- TaCo₃ in P6₃/mmc, (0001) facet, 8.2 Å film: DFT (PBEsol) E_surf 2.9 J m⁻²
- MgPt₂Si₂ in C2/m, neutral interstitial carbon atom, 30-atom cell: r2SCAN+SOC DOS within ~0.4 eV of EF 0.253 states/eV per atom
- Mg3HgS4 in Cmmm, P substituting for S (next to 2 Hg and 4 Mg), 1 in 16: DFT (PBEsol) (remark: doubtful) total spin moment ms of the cell 0.184 Bohr magnetons, maximum atom-resolved spin moment 0.038 Bohr magnetons
- CaRh₂Ge₂ in P4/nmm, (100) facet, 4.2 Å film: SOGGA work function Φ 3.9 eV
- V5Cu in Cmmm: DFT (PBEsol) mean atomic volume 13 Å³ per atom
- Sc₄Rh₂AuCu in R3̄m, nickel on the copper site, 1 in 4: r2SCAN+rVV10 ΔE_sub -0.3 eV
- MgCu₂Se₂ in R3̄m, (112̄0) facet, 15.7 Å film: HSEsol theoretical lowest direct band-gap energy E_dir 1.445 eV
- SrCuSb in P6₃/mmc, (112̄0) facet, 4.5 Å film: r2SCAN meta-GGA conduction band minimum below the vacuum level 2.6 eV
- ordered Sn₀.₅Ge₁.₅C in P3m1, neutral vacancy on the carbon sublattice (next to 1 Ge and 3 Sn), 24-atom cell, from the pure elements: HSE06 hybrid DFT (remark: doubtful: it includes the strain energy of another functional's geometry) formation energy -0.3 eV
- ZrNb₃N₄ in P6̄m2, (112̄0) facet, 6.0 Å film: HSE06 hybrid DFT (remark: doubtful: it includes the strain energy of another functional's geometry) E_surf 2.7 J m⁻²
- CaAu₃Zn₃ in P6₃/m, (0001) facet, 8.4 Å film: DFT (PBEsol) E_surf 1.0 J m⁻²
- LiLa₂ReO₆ in P2₁/c, neutral vacancy on the rhenium sublattice, 40-atom cell: r2SCAN+D3(BJ) total spin moment ms of the cell 1 Bohr magnetons, maximum atom-resolved spin moment 0.204 Bohr magnetons
- MoPt₃Pd₃ in P6₃/m, (0001) facet, 11.2 Å film: optB88-vdW theoretical energy gap 0.0 eV
- Zr6MnIn2 in P-62m, neutral Mn-on-In antisite, 27-atom cell: PBEsol+DMFT largest persistent d-electron local moment in the paramagnet 0.713 Bohr magnetons, largest instantaneous d-electron local moment 2.207 Bohr magnetons
- Ag₂ZnIn₂S₅ in Cm, (010) facet, 7.9 Å film: HSE06 hybrid DFT ionization energy 6.3 eV
- wurtzite-stannite MgCu₂SiS₄, tungsten on the copper site, 1 in 8: optB86b-vdW total spin moment ms of the cell 0.998 Bohr magnetons, maximum atom-resolved spin moment 0.584 Bohr magnetons
- La₃Mn₂Sb₃O₁₄ in R3̄m, bismuth on the manganese site (8-fold site), 1 in 4: r2SCAN meta-GGA cell length a 7.607 Å, unit-cell parameter c 18.05 Å, average distance from the impurity site to the 2 nearest atoms 2.266 Å, relative change in volume per atom 2.658 %
- SrNi₂Ge in R3̄m, (112̄0) facet, 8.2 Å film: HISS DOS within ~0.2 eV of EF 0.535 states/eV per atom
- MnNiFe6Co6 in Amm2: DFT (PBEsol) average bond length from Ni to its 8 closest atoms 2.445 Å
- Ca₅Sn₂Sb in Fmmm, zinc on the tin site, 1 in 8: HISS DOS within ~0.4 eV of EF 0.330 states/eV per atom
- Hf₆RuAl₂ in P6̄2m, neutral vacancy on the hafnium sublattice (13-fold site), 27-atom cell, from the pure elements: AM05 (remark: doubtful: it includes the strain energy of another functional's geometry) formation energy 3.3 eV
- CdI2-type SiS₂ in P3̄m1, lead on the silicon site, 1 in 9: DFT-LDA (remark: doubtful: it includes the strain energy of another functional's geometry) ΔE_sub 3.1 eV
- kyanite (Al2SiO5) in P-1, W substituting for Al (site 1 of 4), 1 in 8: HSE06 hybrid DFT ΔE_sub 6.5 eV
- Au₄In in C2/m, neutral gold antisite on the indium site, 30-atom cell: r2SCAN meta-GGA mean outward relaxation of the nearest neighbours around the defect -0.007 Å, maximum host-atom displacement 0.026 Å
- TiCu₃Zn₄ in P4/mmm: BEEF-vdW DOS within ~0.4 eV of EF 0.498 states/eV per atom
- Y3GaS6 in Cmc21, In substituting for Ga, 1 in 4: r2SCAN+rVV10 theoretical largest energy gap near the Fermi level 2.482 eV, theoretical highest occupied to lowest unoccupied eigenvalue gap 2.482 eV; vs experimental value: undoped Y3GaS6 (Cmc21): band gap 2.88 eV (powder, optical absorption edge)
- Ag2GeS3 in Cmc21, Ga substituting for Ge, 1 in 6: DFT (PBEsol) ΔE_sub -0.5 eV
- SnPb₃Se₄ in Cm: HSE06 hybrid DFT (remark: doubtful: it includes the strain energy of another functional's geometry) E_mix (ref. SnSe and PbSe, both Pnma) 1.213 meV atom⁻¹
- FeCo₂Ga in Fm3̄m, molybdenum on the iron site, 1 in 8: DFT (PBEsol) DOS within ~0.4 eV of EF 0.610 states/eV per atom, spin polarization near EF -17.49 %, total spin moment ms of the cell 37.62 Bohr magnetons, maximum atom-resolved spin moment 2.806 Bohr magnetons
- Sb₄P₃Se in Pm: DFT-LDA DOS within ~0.4 eV of EF 0.375 states/eV per atom
- Zr₂Co₂Sn in P4/mbm, (100) facet, 7.1 Å film: DFT (PBEsol) E_surf 2.0 J m⁻²
- CaCrMnP₂ in I4̄m2, sodium on the calcium site, 1 in 5: DFT (PBEsol) cell length a 3.819 Å, unit-cell parameter c 10.05 Å, average distance from the impurity site to the 16 nearest atoms 3.070 Å, relative change in volume per atom -0.511 %